Computed values

r2SCAN meta-GGA gives calcite-type CoCO3 a heat of formation of -1.38 eV per atom. In the lab, it shows a formation enthalpy of -722.7 kJ/mol, or -1.498 eV/atom (powder, 298 K, tabulated standard enthalpy of formation).
r2SCAN+rVV10 predicts that orthorhombic AlZn2Sc3 (Cmmm, #65) has a heat of formation of -0.43 eV per atom.
r2SCAN+rVV10 predicts that tetragonal BiHg3Cs (I4mm, #107) has a heat of formation of -0.23 eV per atom.
r2SCAN meta-GGA gives tetragonal Mg5OS4 (I-4m2, #119) a heat of formation of -1.82 eV per atom.
r2SCAN meta-GGA predicts that CsCl-type AlFe (spin-restricted) has a heat of formation of -0.07 eV per atom. In experiments on AlFe (Pm-3m), the formation enthalpy is -50 kJ/mol (thermochemical measurement).
r2SCAN meta-GGA predicts that Nb5W3 (P4/mmm) has a heat of formation of -0.03 eV per atom.
r2SCAN meta-GGA predicts that hexagonal Rh9Y2B6 (P6/mmm, #191) has a heat of formation of -0.70 eV per atom.
r2SCAN+rVV10 gives Sc2SbTe (P4/mmm) a heat of formation of -1.25 eV per atom.
DFT (PBEsol) predicts that rhombohedral CrTiC2 (R-3m, #166) has a heat of formation of -0.43 eV per atom.
r2SCAN meta-GGA gives orthorhombic GaHf4N2 (Cmcm, #63) a heat of formation of -1.30 eV per atom.
r2SCAN+U predicts that MgVO2 (R-3m) has a heat of formation of -2.59 eV per atom.
r2SCAN+rVV10 gives rhombohedral Ga3InHgAs4S (R3m, #160) a heat of formation of -0.38 eV per atom.
r2SCAN meta-GGA gives rhombohedral Y2SbTe (R-3m, #166) a heat of formation of -1.51 eV per atom.
r2SCAN meta-GGA predicts that trigonal Mg3Se2S (P-3m1, #164) has a heat of formation of -1.52 eV per atom.
optB88-vdW gives Fe2C (Pnnm) a heat of formation of 0.02 eV per atom. In the lab, Fe2C (phase not stated) shows a formation enthalpy of 20.6 kJ/mol (298 K).
r2SCAN meta-GGA gives tetragonal CuNdSb2 (P4/nmm, #129) a heat of formation of -0.77 eV per atom.
r2SCAN meta-GGA predicts that In5P3S3 (Pmm2) has a heat of formation of -0.52 eV per atom.
r2SCAN meta-GGA gives monoclinic CdAgTlTe3 (Cm, #8) a heat of formation of -0.29 eV per atom.
r2SCAN meta-GGA gives ZrNb4C4 (I4/m) a heat of formation of -0.72 eV per atom.
r2SCAN meta-GGA gives MnNi7 (Fm-3m) a heat of formation of -0.08 eV per atom.
B3LYP predicts that trigonal ScY2N3 (P-3m1, #164) has a heat of formation of -1.91 eV per atom.
r2SCAN meta-GGA predicts that Pd6AuTe (Fm-3m) has a heat of formation of -0.15 eV per atom.
optB86b-vdW predicts that orthorhombic TeI3Cl (Pmn21, #31) has a heat of formation of -0.23 eV per atom.
r2SCAN meta-GGA gives CaNiN (P42/mmc) a heat of formation of -0.76 eV per atom.